Crystal & Space group & Case & measured & Functional & Remark & Result \\
\hline
orthorhombic perovskite CaZrO3 & - & uniaxial strain ε = -1.6% along [010] & - & CAM-B3LYP & - & calculated smallest direct gap 8.833 eV; median energy of the optical transitions 13.74 eV \\
Ru2Ir3Co & Amm2, #38 & uniaxial strain ε = -2% along [100] & - & PBEsol & - & net magnetic moment 0.1 μB per atom \\
Heusler MnCo2Si & - & +1% equibiaxial strain in (111) & unstrained MnCo2Si (Fm-3m): saturation moment per atom 1.27 μB & HSE06 & - & net magnetic moment 1.3 μB per atom \\
PbFe4As10O22 & P-1 & +0.5% biaxial strain in the (001) plane & - & r²SCAN+rVV10 & not the ground state & lowest optical phonon at the zone centre (negative if imaginary) 37.14 cm⁻¹ \\
Ru3PtPdNi7 & Pmmm, #47 & - & - & PBEsol & - & density 11.78 g/cm³; mean distance to the nearest neighbour 2.507 Å; lattice constant a 3.654 Å; lattice constant b 3.654 Å; lattice constant c 10.72 Å; mean distance from the Ru site to its 12 nearest neighbours 2.566 Å \\
FeMoCo16 & C2/m & - & - & r2SCAN & - & density of states within about 0.4 eV of the Fermi level 0.850 states/eV per atom; spin polarisation near the Fermi level -46.23 %; largest spin moment on one atom 2.990 μB \\
tetragonal BiOBr & P4/nmm & - & - & vdW-DF-cx & doubtful: it relaxed to a cell whose proportions differ from the given one's by over 8% & hole mass (harmonic mean over directions) 1.073 m_e \\
MnTe & P63/mmc, #194 & +1% equibiaxial strain in (0001) & - & LDA & - & net magnetic moment 0.0 μB per atom \\
VCoGe2 & P4/nmm, #129 & +1% equibiaxial strain in (001) & - & HISS & - & calculated band gap 0.0 eV \\
ordered LiAl0.5Ga0.5Te2 & Pc, #7 & - & - & PET-OMat-S (machine-learned potential) & - & volume 31 Å³ per atom \\
MnCN2 & P63/mmc, #194 & - & - & HSE06 & not the ground state & elastic constant C33 329.3 GPa; elastic constant C44 13.08 GPa; largest spin moment on one atom 4.485 μB; Poisson's ratio (Hill average) 0.361 \\
CsMnBr3 & Pm-3m, #221 & - & - & DD-RSH-CAM & - & calculated band gap 4.8 eV \\
MgCu8 & I4/mmm, #139 & - & - & PET-OMAD-S (machine-learned potential) & - & formation energy 0.0 eV per atom \\
CoIn2SiO6 & R3, #146 & - & - & PBEsol+DMFT & - & calculated band gap 2.7 eV \\
In3Al3P5Sb & P3m1, #156 & - & - & GFN1-xTB (tight binding) & - & volume 24 Å³ per atom \\
ordered Al0.8Ga0.2As & I-4, #82 & - & - & mBJ & - & hole mass (harmonic mean over directions) 0.285 m_e \\
Ti3STe5 & P3m1, #156 & - & - & LAK & - & density of states within about 0.2 eV of the Fermi level 0.409 states/eV per atom \\
MgMnCuPt & F-43m, #216 & - & - & HSE06 & not the ground state & calculated band gap 0.0 eV \\
wolframite-type NiMoO4 & - & -3% equibiaxial strain in (001) & unstrained NiMoO4 (C2/m): ordered moment 1.45 μB (for Ni, 1.5 K, neutron powder diffraction) & PBEsol+U & - & largest spin moment on one atom 1.759 μB \\
Na2CN2 & C2/m, #12 & - & - & PET-OMat-S+D3(BJ) (machine-learned potential) & - & formation energy -0.6 eV per atom \\
BeCd3S2Se2 & R3m, #160 & - & - & HLE16 & - & hole mass (harmonic mean over directions) 0.637 m_e \\
Fe5Co2Ni5 & C2/m, #12 & applied [010]–[001] shear of +2.25% & - & HSEsol & - & density of states within about 0.4 eV of the Fermi level 0.308 states/eV per atom; spin polarisation near the Fermi level -34.15 %; largest spin moment on one atom 3.312 μB \\
SrHfO3 & P63/mmc, #194 & - & - & PBEsol & - & hole mass (harmonic mean over directions) 1.575 m_e \\
NaTaF6 & P42/mcm, #132 & applied [001]–[110] shear of +2.25% & - & HSE06 & - & calculated band gap 8.5 eV \\